Calculated properties

Experimentally, bulk AgGaS2 (I-42d) has a band gap of 2.7 eV (77 K, photoluminescence excitation). PBE0@PBE predicts that the (110) surface of chalcopyrite AgGaS2 (I-42d) (6.1 Å film) has a calculated VBM–CBM gap of 3.66 eV.
As measured, In0.5Ga0.5N (alloy, wurtzite, P63mc) has a band gap of 1.75 eV (film, 295 K, optical absorption). HSE06 hybrid DFT predicts that tetragonal ordered In0.5Ga0.5N (P-4m2) has a calculated VBM–CBM gap of 1.42 eV.
HSE06 hybrid DFT gives the (010) face of orthorhombic AlGa2SbAs2 (Imm2) (8.3 Å film) a calculated VBM–CBM gap of 1.41 eV.
DFT (PBEsol) gives a (100) film of GaAl3 (about 13 Å thick ({211} on the underlying cubic axes), with Si for the outermost Ga) a calculated VBM–CBM gap of 0.00 eV.
In experiments on bulk AlNi (CsCl structure, Pm-3m), the band gap is 0 eV (metallic, no gap). DFT (PBEsol) gives the (10-10) face of rhombohedral AlNi (R-3m) (7.0 Å film) a calculated VBM–CBM gap of 0.00 eV.
Experiment gives Ba2CaWO6 (I4/m) an optical gap of 3.6 eV (at room temperature, from the onset of optical absorption). r2SCANh gives Ba2CaWO6 (I4/m) a calculated VBM–CBM gap of 4.14 eV.
DFT (PBEsol) predicts that the (010) face of monoclinic MnSbS2Br (C2/m) (7.6 Å film) has a calculated VBM–CBM gap of 0.70 eV.
HSE06 hybrid DFT predicts that a (10-10) film of Sr (about 11 Å thick, with Mg for the outermost Sr) has a calculated VBM–CBM gap of 0.00 eV.
DFT (PBEsol) predicts that tetragonal Rh2ThSi2 (I4/mmm) has a calculated VBM–CBM gap of 0.00 eV.
HSE06 hybrid DFT predicts that triclinic ordered In0.5Ga0.5AlSe3 (P1) has a calculated VBM–CBM gap of 2.28 eV.
In the lab, HfO2 (P21/c) shows a band gap of 5.8 eV (monoclinic). r2SCAN meta-GGA gives monoclinic HfO2 a calculated VBM–CBM gap of 4.57 eV.
DFT (PBEsol) gives the (010) surface of FeNiF4 (Cmmm) (13.4 Å film) a calculated VBM–CBM gap of 0.00 eV.